Computed values

| Formula | Space group | measured | Method | Remark | Result |
|---|---|---|---|---|---|
| CoRh5 | P-3m1 | - | PET-OMat-S (machine-learned potential) | - | Hill shear modulus 133.2 GPa; Hill Young's modulus E_H 331.6 GPa; elastic tensor component C11 422.0 GPa; elastic tensor component C12 127.3 GPa; elastic tensor component C13 106.1 GPa; elastic tensor component C33 425.2 GPa |
| GeS3Sc6Te2 | C2 | - | PET-OMat-S (machine-learned potential) | - | Hill shear modulus 41.92 GPa; Hill Young's modulus E_H 106.0 GPa; maximum phonon frequency at Γ (simulation cell) 301.7 1/cm; alloy formation enthalpy from the C2/m parent compounds Sc6GeS5 and Sc6GeTe5 59.64 meV/atom; ν_VRH 0.264; longitudinal wave velocity of the polycrystalline aggregate 5.354 km s⁻¹ |
| HgSeTe3Zn3 | R3m | - | DFT-PBEsol | - | Hill shear modulus 20.43 GPa; Hill Young's modulus E_H 53.88 GPa; elastic tensor component C11 78.79 GPa; elastic tensor component C12 34.12 GPa; elastic tensor component C13 31.89 GPa |
| Nb4SnAuC2 | C2/m | - | PET-OMat-S (machine-learned potential) | - | Hill shear modulus 77.96 GPa; Hill Young's modulus E_H 202.2 GPa; maximum phonon frequency at Γ (simulation cell) 651.0 1/cm; ν_VRH 0.297; longitudinal wave velocity of the polycrystalline aggregate 5.359 km s⁻¹; aggregate shear-wave velocity V_S 2.880 km s⁻¹ |
| ordered Mo0.5W2.5Al4 | Cmmm | - | PET-MAD-S 1.6 (machine-learned potential) | - | Hill shear modulus 80.22 GPa; Hill Young's modulus E_H 206.6 GPa; maximum phonon frequency at Γ (simulation cell) 351.7 1/cm; ν_VRH 0.287; longitudinal wave velocity of the polycrystalline aggregate 5.308 km s⁻¹; aggregate shear-wave velocity V_S 2.899 km s⁻¹ |
| IPSrZr | R3m | - | PET-OMat-S (machine-learned potential) | - | Hill shear modulus 22.25 GPa; Hill Young's modulus E_H 57.07 GPa; elastic tensor component C11 79.65 GPa; elastic tensor component C12 23.60 GPa; elastic tensor component C13 30.42 GPa; elastic tensor component C33 65.66 GPa |
| Ag3Ca2CuNi6 | Imm2 | - | PET-OMat-S (machine-learned potential) | - | Hill shear modulus 50.45 GPa; Hill Young's modulus E_H 130.4 GPa; maximum phonon frequency at Γ (simulation cell) 268.2 1/cm; alloy formation enthalpy from the P6/mmm parent compounds CaNi3Cu2 and CaNi3Ag2 9.719 meV/atom; ν_VRH 0.293; longitudinal wave velocity of the polycrystalline aggregate 4.900 km s⁻¹ |
| Br3CsIn | R-3 | - | MACE-MPA-0 (machine-learned potential) | - | Hill shear modulus 5.04 GPa; Hill Young's modulus E_H 13.47 GPa; elastic tensor component C11 19.56 GPa; elastic tensor component C12 11.41 GPa; elastic tensor component C13 10.61 GPa; elastic tensor component C33 18.48 GPa |
| CdCs2HSb | P21/m | - | PET-OMat-S (machine-learned potential) | - | Hill shear modulus 5.70 GPa; Hill Young's modulus E_H 14.63 GPa; ν_VRH 0.283; longitudinal wave velocity of the polycrystalline aggregate 2.141 km s⁻¹; aggregate shear-wave velocity V_S 1.177 km s⁻¹; Debye temperature from elastic constants 113.8 K |
| cubic perovskite BaO3Sn | - | shear modulus = 99.9 GPa (cubic, ceramic, 298 K, about 95% dense), Young's modulus = 244 GPa (cubic, ceramic), Poisson's ratio = 0.221 (polycrystal, 95% dense, ultrasonic pulse-echo), longitudinal speed of sound = 6150 m/s (cubic perovskite), transverse speed of sound = 3.82 km/s (polycrystal, 95% dense, 295 K, ultrasonic pulse-echo), Debye temperature = 522 K (cubic, ceramic, from elastic constants, about 95% dense, ultrasonic pulse-echo) | vdW-DF3-opt1 | - | Hill shear modulus 96.87 GPa; Hill Young's modulus E_H 238.5 GPa; ν_VRH 0.231; longitudinal wave velocity of the polycrystalline aggregate 6.247 km s⁻¹; aggregate shear-wave velocity V_S 3.694 km s⁻¹; Debye temperature from elastic constants 502.8 K |
| Pd3V2 | I4/mmm | - | MEAM (force field) | - | Hill shear modulus 60.12 GPa; Hill Young's modulus E_H 165.0 GPa; elastic tensor component C11 265.3 GPa; elastic tensor component C12 156.6 GPa; elastic tensor component C13 206.6 GPa; elastic tensor component C33 297.3 GPa |
| Cr2In4SSe7 | Cm | - | PET-OMat-S (machine-learned potential) | - | Hill shear modulus 15.32 GPa; Hill Young's modulus E_H 41.43 GPa; maximum phonon frequency at Γ (simulation cell) 243.4 1/cm; alloy formation enthalpy from the Imma parent compounds CrIn2Se4 and CrIn2S4 4.342 meV/atom; ν_VRH 0.352; longitudinal wave velocity of the polycrystalline aggregate 3.555 km s⁻¹ |
| C2HfTi2 | R-3m | - | SevenNet-l3i5 (machine-learned potential) | - | Hill shear modulus 90.36 GPa; Hill Young's modulus E_H 229.6 GPa; elastic tensor component C11 368.7 GPa; elastic tensor component C12 110.0 GPa; elastic tensor component C13 77.56 GPa; elastic tensor component C33 262.2 GPa |
| Ba6Sr2Mg | Cm | - | PET-MAD-S 1.6 (machine-learned potential) | - | Hill shear modulus 5.22 GPa; Hill Young's modulus E_H 13.19 GPa; maximum phonon frequency at Γ (simulation cell) 116.9 1/cm; alloy formation enthalpy from the I4/mmm parent compounds Ba8Mg and Sr8Mg 2.199 meV/atom; ν_VRH 0.263; longitudinal wave velocity of the polycrystalline aggregate 2.195 km s⁻¹ |
| ordered Zn0.375Cd0.625S | Cm | - | MACE-MPA-0 (machine-learned potential) | - | Hill shear modulus 20.39 GPa; Hill Young's modulus E_H 54.57 GPa; maximum phonon frequency at Γ (simulation cell) 300.8 1/cm; alloy formation enthalpy from the P63mc parent compounds ZnS and CdS 14.98 meV/atom; ν_VRH 0.338; longitudinal wave velocity of the polycrystalline aggregate 4.342 km s⁻¹ |
| BrCd2Cl3F2K2 | Pm | - | SevenNet-0+D3(BJ) (machine-learned potential) | - | Hill shear modulus 3.35 GPa; Hill Young's modulus E_H 9.45 GPa; maximum phonon frequency at Γ (simulation cell) 356.9 1/cm; ν_VRH 0.412; longitudinal wave velocity of the polycrystalline aggregate 2.615 km s⁻¹; aggregate shear-wave velocity V_S 1.012 km s⁻¹ |
| Sc2Se3 | P21/m | - | PET-OMat-S (machine-learned potential) | - | Hill shear modulus 21.82 GPa; Hill Young's modulus E_H 55.27 GPa; ν_VRH 0.267; longitudinal wave velocity of the polycrystalline aggregate 3.982 km s⁻¹; aggregate shear-wave velocity V_S 2.246 km s⁻¹; Debye temperature from elastic constants 254.1 K |
| BiSbTa10 | C2/m | - | SevenNet-l3i5 (machine-learned potential) | doubtful: it relaxed to a cell whose proportions differ from the given one's by over 8% | Hill shear modulus 21.48 GPa; Hill Young's modulus E_H 61.98 GPa; maximum phonon frequency at Γ (simulation cell) 192.8 1/cm; alloy formation enthalpy from the Cmmm parent compounds Ta5Bi and Ta5Sb 2.826 meV/atom; ν_VRH 0.443; longitudinal wave velocity of the polycrystalline aggregate 3.660 km s⁻¹ |
| As3GaIn3Sb | Pm | - | DFT-PBEsol | - | Hill shear modulus 20.59 GPa; Hill Young's modulus E_H 49.45 GPa; maximum phonon frequency at Γ (simulation cell) 235.6 1/cm; ν_VRH 0.201; Vickers hardness H_V from an empirical formula 3.108 GPa; longitudinal wave velocity of the polycrystalline aggregate 3.102 km s⁻¹ |
| AlCu2Eu | C2/m | - | PET-OMat-S (machine-learned potential) | - | Hill shear modulus 30.27 GPa; Hill Young's modulus E_H 77.35 GPa; ν_VRH 0.278; longitudinal wave velocity of the polycrystalline aggregate 3.926 km s⁻¹; aggregate shear-wave velocity V_S 2.178 km s⁻¹; Debye temperature from elastic constants 266.5 K |
| In6NP2Ti6 | C2/m | - | PET-OMAD-S (machine-learned potential) | - | Hill shear modulus 46.38 GPa; Hill Young's modulus E_H 118.5 GPa; maximum phonon frequency at Γ (simulation cell) 531.5 1/cm; alloy formation enthalpy from the R-3m parent compounds Ti2In2N and Ti2In2P 24.04 meV/atom; ν_VRH 0.278; longitudinal wave velocity of the polycrystalline aggregate 4.877 km s⁻¹ |
| AgCu3Pt6Ti2 | Cm | - | EAM (force field) | doubtful: it relaxed to a cell whose proportions differ from the given one's by over 8% | Hill shear modulus 60.28 GPa; Hill Young's modulus E_H 164.9 GPa; maximum phonon frequency at Γ (simulation cell) 268.9 1/cm; alloy formation enthalpy from the Cmmm parent compounds TiPt3Ag2 and TiPt3Cu2 12.64 meV/atom; ν_VRH 0.368; longitudinal wave velocity of the polycrystalline aggregate 4.367 km s⁻¹ |
| ordered NbW0.8Mo0.2 | P4/mmm | - | PET-OMAD-S (machine-learned potential) | - | Hill shear modulus 61.88 GPa; Hill Young's modulus E_H 169.3 GPa; elastic tensor component C11 308.6 GPa; elastic tensor component C12 165.8 GPa; elastic tensor component C13 165.9 GPa; elastic tensor component C33 310.6 GPa |
| Ga3Al2P4Sb | Imm2 | - | DFT-PBEsol | - | Hill shear modulus 43.92 GPa; Hill Young's modulus E_H 110.8 GPa; ν_VRH 0.261; Vickers hardness H_V from an empirical formula 6.632 GPa; longitudinal wave velocity of the polycrystalline aggregate 5.916 km s⁻¹ |
| NiAgAl3 | R3m | - | EAM (force field) | - | Hill shear modulus 33.82 GPa; Hill Young's modulus E_H 90.93 GPa; elastic tensor component C11 158.9 GPa; elastic tensor component C12 81.41 GPa; elastic tensor component C13 68.85 GPa; elastic tensor component C33 128.8 GPa |
| Br4HgLi2 | I-4 | - | PET-OMat-S (machine-learned potential) | - | Hill shear modulus 5.06 GPa; Hill Young's modulus E_H 13.16 GPa; elastic tensor component C11 15.01 GPa; elastic tensor component C12 10.07 GPa; elastic tensor component C13 8.57 GPa; elastic tensor component C33 14.66 GPa |
| Ge4Mo2Si2W | Fmm2 | - | MACE-MPA-0 (machine-learned potential) | - | Hill shear modulus 144.5 GPa; Hill Young's modulus E_H 342.1 GPa; ν_VRH 0.184; longitudinal wave velocity of the polycrystalline aggregate 6.453 km s⁻¹; aggregate shear-wave velocity V_S 4.017 km s⁻¹; Debye temperature from elastic constants 535.8 K |
| CeO6Ti2 | P-31m | - | MACE-MPA-0 (machine-learned potential) | - | Hill shear modulus 58.47 GPa; Hill Young's modulus E_H 155.8 GPa; elastic tensor component C11 278.7 GPa; elastic tensor component C12 130.9 GPa; elastic tensor component C13 105.3 GPa; elastic tensor component C33 190.9 GPa |
| AsCu3KPRb2 | R3m | - | PET-OMAD-S (machine-learned potential) | - | Hill shear modulus 6.95 GPa; Hill Young's modulus E_H 18.98 GPa; maximum phonon frequency at Γ (simulation cell) 365.0 1/cm; alloy formation enthalpy from the R-3m parent compounds Rb2KCu3As2 and Rb2KCu3P2 -0.602 meV/atom; ν_VRH 0.365; longitudinal wave velocity of the polycrystalline aggregate 2.799 km s⁻¹ |
| Hf5RuZn4 | P4/mmm | - | DFT-PBEsol | - | Hill shear modulus 56.50 GPa; Hill Young's modulus E_H 149.4 GPa; elastic tensor component C11 188.4 GPa; elastic tensor component C12 121.0 GPa; elastic tensor component C13 117.7 GPa |
| Al2Ba2CaP4 | C2/m | - | PET-OMat-S+D3(BJ) (machine-learned potential) | - | Hill shear modulus 31.44 GPa; Hill Young's modulus E_H 78.15 GPa; ν_VRH 0.243; longitudinal wave velocity of the polycrystalline aggregate 4.971 km s⁻¹; aggregate shear-wave velocity V_S 2.897 km s⁻¹; Debye temperature from elastic constants 330.5 K |
| Au6Mn2Pd3 | C2/m | - | PET-OMat-S (machine-learned potential) | - | Hill shear modulus 39.18 GPa; Hill Young's modulus E_H 106.9 GPa; ν_VRH 0.365; longitudinal wave velocity of the polycrystalline aggregate 3.542 km s⁻¹; aggregate shear-wave velocity V_S 1.635 km s⁻¹; Debye temperature from elastic constants 215.0 K |